Simulation summary

compound; symmetry; case; observed; functional; remark; top optical phonon [cm⁻¹]
wolframite-type MoNiO4; -; +2% biaxial strain parallel to (010); unstrained MoNiO4 (P2/c): highest zone-centre phonon = 852 cm⁻¹ (polycrystal, 295 K, Raman spectroscopy); MACE-MPA-0 (machine-learned potential); "not the ground state; without LO-TO splitting"; 778
CaF6Si; Fm-3m; in the unit cell of CaTiF6; -; DFT (LDA); without LO-TO splitting; 653
CuInPbSeTe3; P1; -; -; DFT-PBEsol; without LO-TO splitting; 196
BaCl3S3Sr2Tl3; Cm; -; -; DFT-PBEsol; without LO-TO splitting; 218
F6InTa; R-3m; -; -; DFT-PBEsol; without LO-TO splitting; 672
Ba2CaO6Se; Fm-3m; -; -; DFT-PBEsol; without LO-TO splitting; 710
Cu2GeSiSr2; P4mm; -; -; DFT-PBEsol; without LO-TO splitting; 274
IrMnNbRu; F-43m; -0.5% biaxial strain parallel to (111); -; PET-OMat-S (machine-learned potential); without LO-TO splitting; 220
Cl6CsMgSb; P312; -; -; PET-OMat-S (machine-learned potential); without LO-TO splitting; 281
SmAs2O4Br; P4/mmm; -; -; MACE-MPA-0 (machine-learned potential); without LO-TO splitting; 481
AsB4PSb2; Pmm2; -; -; DFT-PBEsol; without LO-TO splitting; 699
Au2BaSe2SnTe2; C2; -; -; DFT-PBEsol; "doubtful: it relaxed to a cell whose proportions differ from the given one's by over 8%; without LO-TO splitting"; 210